Calculated properties

zirconium titanium copper nitride (ZrTi2CuN) [#123] / r2SCAN meta-GGA / 4d orbital population per Zr atom (occupied states): 3.0 / centre of gravity of the occupied Zr 4d states with respect to the Fermi energy: -2.13 eV / 3d orbital population per Ti atom (occupied states): 2.8 / centre of gravity of the occupied Ti 3d states with respect to the Fermi energy: -1.75 eV / 3d orbital population per Cu atom (occupied states): 9.6 / centre of gravity of the occupied Cu 3d states with respect to the Fermi energy: -2.98 eV
Tb-Mg-Ni compound Tb2Mg3Ni2 [#65] / r2SCAN meta-GGA / V/N: 21 Å³/atom [experiment: volume = 22.04 Å³/atom (295 K, diffraction)]
Mg-Pd-Al compound Mg4Pd5Al [#123] / r2SCAN meta-GGA / plasma energy: 6.26 eV / rms electron group velocity at EF: 8.65 ×10⁵ m/s / resistivity–mean free path product (ρλ): 12.0 ×10⁻¹⁶ Ω m² / minimum unscreened plasma frequency: 6.05 eV / Drude plasma energy (maximum over directions): 6.66 eV / ρλ product along the best axis: 11.9 ×10⁻¹⁶ Ω m²
Mg-Ga-Sn compound MgGaSn [#2] / r2SCAN meta-GGA / Ga 4s PDOS at EF (states/eV/Ga atom): 0.088 / Ga 4p PDOS at EF (states/eV/Ga atom): 0.30 / Sn 5s PDOS at EF (states/eV/Sn atom): 0.082 / Sn 5p PDOS at EF (states/eV/Sn atom): 0.35
Y-Co-In compound YCoIn4 [#51] / r2SCAN meta-GGA / formation energy per atom: -0.3 eV atom⁻¹
SrLaMgZn [F-43m] / r2SCAN meta-GGA / shear modulus: 19.5 GPa / Young's modulus of elasticity: 48.6 GPa / Poisson ratio: 0.25 / density: 4.29 g cm⁻³ / bulk modulus −V(∂P/∂V): 32.0 GPa / universal elastic anisotropy index: 0.65
BeSb2O6 [#136] / r2SCAN meta-GGA / E(VB) − E(VB−1): 0.45 eV
lanthanum magnesium nitride (La6Mg2N) [#225] / r2SCAN meta-GGA / unscreened Drude plasma energy: 2.86 eV / lowest plasmon excitation energy: 10.80 eV / localised surface plasmon Q factor (−ε1/ε2) for 633 nm light: 0.64 / percentage of solar radiation absorbed by an opaque slab: 39 % / T_vis of a 10 nm film: 34 % / mean imaginary part of the interband dielectric function from 800 to 2500 nm: 37